Simulation summary

Compound, Symmetry, Case, Theory, Remark, Computed minimum direct energy gap [eV], lab value
famatinite-type Ga0.75Al0.25As, -, +2% uniaxial strain along [100], HSE06@PBE, -, 1.368, "Ga0.75Al0.25As (alloy, F-43m): band gap 1.81 eV (film, 300 K, direct, reflectivity)"
ordered Ba0.5Sr0.5TiO3, Amm2, -, HSE, -, 3.807, "Ba0.5Sr0.5TiO3 (alloy, Pm-3m): smallest direct gap 3.96 eV (film, optical transmittance)"
ordered LiAl0.25Ga0.75O2, P1, -, WC, -, 3.627, -
ordered Cd0.5Zn0.5PbO2, P4mm, at 3 GPa, HSE06@PBE, -, 1.510, -
ordered Sn0.25Si0.75, P-4m2, +2.25% uniaxial strain along [110], HSE06@PBE, -, 0.921, -
LaNaOS, P4/nmm, -, PBE+D3(BJ), -, 3.203, -
ordered Mg0.5Zn0.5O, Cm, +1.2% uniaxial strain along [010], HSE06@PBE, -, 3.649, "Mg0.5Zn0.5O (alloy, P63mc): band gap 4.5 eV (film)"
AsPN2Cl4, Cm, "+4.5% uniaxial strain along [010], other dimensions held", HSE06@PBE, -, 4.422, -
1T-SnS2, -, -2.4% biaxial strain in the (0001) plane, GW (G0W0 from PBE), -, 2.740, "unstrained SnS2 (CdI2 type (C6), P-3m1): smallest direct gap 2.88 eV (direct transition, optical absorption)"
ScGaAl2O6, R3, -, WC, -, 4.123, -
Al4TeSe2S, -, "sheet, +3% biaxial strain in its plane", HSE06@PBE, -, 2.551, -
cubic PbTiO3, -, -, RPBE, -, 1.703, -
Ge3Si, P3m1, -, GGA-PBE, -, 0.173, -
GeTe, P63mc, -, GW (G0W0 from PBE), -, 1.387, -
Ga6AlP3As4, R3m, +2% biaxial strain in the (0001) plane, GGA-PBEsol, -, 0.653, -
ordered Cd0.2Mg0.8O, I-4m2, +1.6% biaxial strain in the (001) plane, r²SCAN, -, 2.375, -
WTe2, -, "sheet, +1.6% uniaxial strain in its plane, at right angles to a shortest lattice vector, other dimensions held", GGA-PBEsol, -, 1.132, -
zinc-blende CdS, -, at 4 GPa, GW (G0W0 from PBE), -, 2.081, "CdS (sphalerite, F-43m) at ambient pressure: band gap 2.42 eV (298 K)"
CdHgZn3S5, R3m, -1.6% biaxial strain in the (0001) plane, GGA-PBEsol, -, 0.669, -
ordered W0.5Mo0.5Se2, -, "2D sheet, +2.4% uniaxial strain along a shortest lattice vector", HSE06@PBE, -, 2.002, -
AlBN2, P-6m2, at 2 GPa, rVV10, -, 2.241, -
Ga2AlN3, P3m1, at 9 GPa, GGA-PBEsol, -, 2.611, "Ga2AlN3 (alloy, P63mc): band gap 4.09 eV (film, photoluminescence peak)"
ordered Mg0.5Zn0.5Te, P-4m2, -, GW (G0W0 from PBE), -, 2.341, -
proustite (Ag3AsS3), -, -2.4% biaxial strain in the (0001) plane, GGA-PBE, -, 1.367, unstrained Ag3AsS3 (R3c): smallest direct gap 2.17 eV (optical absorption)
Cs4InVP4, I222, -, r²SCAN0, "doubtful: the step to a band edge, which was taken from another method's bands, may not hold here", 2.269, -
ordered Na0.25Li1.75O, Cm, +0.5% biaxial strain in the (010) plane, revTPSS, -, 4.255, -
La2BiAlO6, P-6m2, -, SCAN, -, 3.046, -
ordered Ga0.5Al0.5As, P3m1, -, r²SCAN, -, 1.102, -
3C-SiC, F-43m, +2.4% uniaxial strain along [001], GW (G0W0 from LDA), -, 5.679, "unstrained SiC (3C, F-43m): smallest direct gap 6.0 eV (298 K)"
ZrSe2, -, sheet, HSE, -, 1.873, -
GaB4P5, Cm, +1.2% shear strain between [001] and [010], GFN1-xTB (tight binding), -, 1.235, -
ordered Zr0.5Ti0.5S2, P-3m1, "+3% biaxial strain in the (0001) plane, other dimensions held", r²SCAN, -, 0.398, -